DFT results

With r2SCAN, we obtain for ErPdHg intermetallic (space group P-62m) a cell volume per atom of 21 A^3/atom.
Calculations on Au2Zn3 intermetallic (space group Fdd2) with r2SCAN+rVV10 yield a shear modulus μ of 18 GPa and a modulus of elasticity of 52 GPa.
Calculations on the (20-21) surface of BaCo2Al9 intermetallic (space group P6/mmm) (non-spin-polarized) with r2SCAN yield an E_vac − E_F of 4.1 eV.
With Boltzmann equation in r2SCAN, we obtain for the mercury tantalum oxide HgTaO3 (space group P-4n2) a wave-like tunneling fraction of the lattice thermal conductivity at 300 K from the Boltzmann transport equation with r2SCAN of 26.95 %, a κ_L,max/κ_L,min at 300 K (r2SCAN, BTE) of 1.10, a r2SCAN BTE phonon thermal conductivity κ_ph in the direction of poorest heat conduction at 300 K of 1.91 W/(m K), a mean fractional phonon linewidth ⟨Γ/ω⟩ at T = 300 K from r²SCAN of 2.1 % and a r²SCAN-calculated mean κ_ph at 300 K of 1.98 W/(m K).
With HSE06, we obtain for M'-yttrium tantalate (space group P2/c) a calculated E_gap of 5.7 eV. As measured, it has an optical gap of 5.1 eV (at an unstated temperature, from absorption and luminescence, on a powder).
With r2SCAN+DMFT at 600 K with J = 0.9 eV and a fixed double counting, we obtain for the manganese titanium germanide Mn2TiGe (space group Fm-3m) (j: 0.9, double counting: fixed, bands: r2scan, kelvin: 600) a relative change in resistivity for a tenfold reduction in the assumed scattering rate of 9 % and a κ_e(600 K) from paramagnetic DMFT of 6.8 W/(m K).
With r2SCAN, we obtain for the (21-30) surface of LiB (lithium monoboride) (space group P63/mmc) an E_vac − E_F of 2.7 eV.
With HSE06, we obtain for Ga3AlN4 (space group Pm) a heat of formation of -0.8 eV per atom.
With HSE06, we obtain for the magnesium zinc oxide MgZn2O3 (space group Imm2) a calculated minimum direct band gap of 3.19 eV, a volumetric mass density of 4.73 g/cc and a decomposition energy (negative if stable) of 42 meV atom⁻¹. Measurements on MgZn2O3 (alloy, P63mc) find a band gap of 3.99 eV (film, optical transmission).
With r2SCAN+rVV10, we obtain for PoTe (space group P3221) a cell volume per atom of 36 A^3/atom.
With evGW0 from r2SCAN, we obtain for rhombohedral YOF (space group R-3m) a minimum direct band gap (evGW0) of 7.93 eV. In experiments on it, the band gap is 7.2 eV (powder).
With r2SCAN+rVV10, we obtain for the (01-18) surface of gallium aluminum antimonide GaAlSb2 (space group R3m) a specific surface energy of 0.7 J m⁻².
With r2SCAN, we obtain for the (10-14) surface of barium yttrium oxide Ba3Y4O9 (space group P6322) (remark: may be polar) a specific surface energy of 1.0 J m⁻².
With r2SCAN+U, we obtain for V3ZnMgPb2KO12 (space group Ibca) a κ_ph,a (300 K, r2SCAN+U BTE) of 1.02 W/(m K), a b-axis κ_L at 300 K from the phonon BTE with r2SCAN+U of 0.97 W/(m K), a κ_L along c at 300 K (r2SCAN+U, phonon BTE) of 0.91 W/(m K), a lattice thermal conductivity along the most conductive direction at 300 K (BTE, r2SCAN+U) of 1.02 W/(m K), a r2SCAN+U BTE phonon MFP at 50% thermal conductivity accumulation at 300 K of 1.2 nm and an average lattice thermal conductivity of the isotopically pure crystal at 300 K (BTE, r2SCAN+U) of 0.97 W/(m K).
With r2SCAN+U, we obtain for the copper tantalum niobium oxide Cu2Ta2Nb2O11 (space group C2/c) a shear modulus μ of 69 GPa and a modulus of elasticity of 183 GPa.
Calculations on Re8CuAl5 intermetallic (space group P4mm) with r2SCAN, with independent particles yield a k_film(365 nm) of 3.08 and a film refractive index at 365 nm of 4.28.